We ran HSE on TaNi2 (#139) and found that its V/N is 12.9 Å³ per atom. Measurements on it find a volume of 13.11 Å³/atom (diffraction).
We ran r²SCAN on ZnFeP2O7 (P1) and found that its V/N is 11.1 Å³ per atom.
We ran GGA-PBEsol on Si5C (P3m1) (at 6 GPa) and found that its V/N is 15.7 Å³ per atom.
When La4Pd2Zn2BC (#139) (-2.4% uniaxial deformation along [100]) is calculated with r²SCAN, the V/N is 23.2 Å³ per atom.
When Zr4RuCu (#65) (+1% (100) biaxial strain) is calculated with GGA-PBEsol, the V/N is 18.8 Å³ per atom.
When HfTe (#62) is calculated with r²SCAN, the V/N is 23.9 Å³ per atom.
When Ag2O3 (#43) (+3% uniaxial deformation along [001]) is calculated with AM05, the V/N is 12.7 Å³ per atom. Experimentally, unstrained Ag2O3 (Fdd2) has a volume of 12.36 Å³/atom (diffraction).
We ran GGA-PBEsol on Ba4InGa5Si2 (Imm2) and found that its V/N is 27.8 Å³ per atom.
We ran r²SCAN on Rb2TlPO4 (Imm2) and found that its V/N is 18.9 Å³ per atom.
We ran r²SCAN on ScAlN2 (#123) (+0.8% (001) biaxial strain) and found that its V/N is 10.2 Å³ per atom.
We ran r²SCAN+D3(BJ) on Fr4ZnSb2 (#166) and found that its V/N is 54.3 Å³ per atom.
When InAl3Sb2P2 (#156) (+1.5% uniaxial deformation along [1-100]) is calculated with HSE, the V/N is 26.2 Å³ per atom.
We ran rev-vdW-DF2 on BSe (R-3m) (at 1 GPa) and found that its V/N is 15.9 Å³ per atom.
We ran HSE on Cs2MoOBr5 (#107) (+1.5% (001) biaxial strain) and found that its V/N is 36.8 Å³ per atom.
When Be2Zn2Te3Se (C2) is calculated with HSE, the V/N is 24.0 Å³ per atom.
When Ta6NiPt3 (#38) (-1.5% (100) biaxial strain) is calculated with HSE, the V/N is 16.2 Å³ per atom.